Computed values

Q: What does vdW-DF2 give for Hf1 Nb1 O6 Pb2 in P4/mmm (+2.4% biaxial strain in the (110) plane)?
A: The mean density of states in a window of roughly ±0.2 eV centred on E_F is 0.449 states/eV per atom.

Q: What does PBE+D3(BJ) give for Ge3Si3N8 in Cc?
A: The electron effective mass is 0.41 m_e.

Task: estimate the MACE-MPA-0 (machine-learned potential) result for S2 V1 in Pbcn.
Answer: atomic volume 16.4 Å³/atom

Q: What does GW (G0W0@PBE) give for Cl1 Cs1 Ge1 I2 in P4/mmm?
A: The theoretical minimum direct energy gap is 0.709 eV.

Q: What does MACE-MPA-0 (machine-learned potential) give for Ge1 Pd2 Si1 in Pmc21 (+1% uniaxial strain along [001])?
A: The atomic volume is 15.6 Å³/atom.

Task: estimate the TPSS result for KNa3Ga6 in I4mm (at 4.5 GPa).
Answer: mean density of states in a window of roughly ±0.2 eV centred on E_F 0.051 states/eV per atom

Q: What does PET-OMAD-S+D3(BJ) (machine-learned potential) give for trigonal Te in P3121 (remark: doubtful; without LO-TO splitting)?
A: The top zone-centre optical mode is 106 cm⁻¹.
Experimentally, it has a highest zone-centre phonon of 142 cm⁻¹ (crystalline tellurium, Raman scattering).

Q: What does DFT-PBE give for LuYO3 in P3m1?
A: The atomic volume is 13.4 Å³/atom.

Task: estimate the DFT-PBE result for O4 Ta1 V1 in Cmmm.
Answer: largest V–ligand distance in the first coordination shell 2.052 Å

Q: What does PET-OMat-S (machine-learned potential) give for Al4 Nb1 Sb4 Sc2 V1 in C222?
A: The atomic volume is 19.7 Å³/atom.

Q: What does DFT-PBE give for S8 Ti3 Zr1 in C222?
A: The atomic volume is 21.3 Å³/atom.

Q: What does RPBE+D3 give for In2GeSiO7 in Cm (+2% biaxial strain in the (010) plane, other dimensions held)?
A: The theoretical E_gap is 2.35 eV.

Q: What does DFT-r2SCAN give for O8 Ti3 W1 in C2/m (+2% biaxial strain in the (001) plane, other dimensions held)?
A: The mean distance to the closest neighbouring atom is 1.988 Å, the minimum distance from W to its nearest neighbors is 1.979 Å and the largest W–ligand distance in the first coordination shell is 2.008 Å.

Q: What does HSE06@PBE give for Ge1 Hf2 O8 Si1 in Pmmm?
A: The theoretical minimum direct energy gap is 3.427 eV.

Q: What does rev-vdW-DF2 give for N1 Sb1 Si1 Sn1 in P3m1 (at 4 GPa)?
A: The volume strain ε_V is -10.86 %.

Task: estimate the PBE+U result for Cu2 In1 O4 Sc1 in P-31m.
Answer: electron effective mass 0.55 m_e

Task: estimate the SevenNet-0 (machine-learned potential) result for ZrHfO4 in Pmc21.
Answer: atomic volume 21.5 Å³/atom

Q: What does DFT (LDA) give for Ge1 V1 Zn2 in P4/mmm?
A: The mean density of states in a window of roughly ±0.2 eV centred on E_F is 0.893 states/eV per atom, the mean carrier speed at the Fermi energy is 3.014 10⁵ m/s and the maximum local spin moment is 0.000 μ_B.

Task: estimate the DFT (LDA) result for Ge2 Ni3 Pt1 Si2 in Pm.
Answer: atomic volume 13.0 Å³/atom

Task: estimate the DFT-PBE result for O6 Sc1 Sr2 Ta1 in P4/mmm (remark: doubtful).
Answer: electron effective mass 0.44 m_e

Q: What does DFT-r2SCAN give for Ge5 S1 Te4 in Cm (+2.4% biaxial strain in the (001) plane)?
A: The largest Te–ligand distance in the first coordination shell is 3.450 Å and the lattice strain perpendicular to the (001) planes is -1.881 %.

Task: estimate the DFT (LDA) result for TaMoS3Se in P3m1.
Answer: atomic volume 18.2 Å³/atom

Q: What does DFT-PBEsol give for wurtzite GaSb in P63mc (+1% biaxial strain in the (0001) plane)?
A: The unit-cell parameter a is 4.351 Å, the unit-cell edge length c is 7.071 Å, the mass per unit volume is 5.487 g/cc, the mean distance to the closest neighbouring atom is 2.659 Å, the minimum distance from Ga to its nearest neighbors is 2.659 Å and the largest Ga–ligand distance in the first coordination shell is 2.660 Å.
As measured, unstrained GaSb (zincblende, F-43m) has a density of 5610 kg/m³ (298 K).

Q: What does DFT-r2SCAN give for Cd1 Pb3 Te4 in Imma (remark: doubtful: the gap is so narrow that the bands may be inverted)?
A: The electron effective mass is 0.16 m_e.